{"compound": "SbF3", "space_group": "P63", "system": "at 4 GPa", "method": "LDA", "volume [Å³/atom]": 13.3, "experiment": "SbF3 (Ama2) at ambient pressure: volume 16.76 Å³/atom (diffraction)"}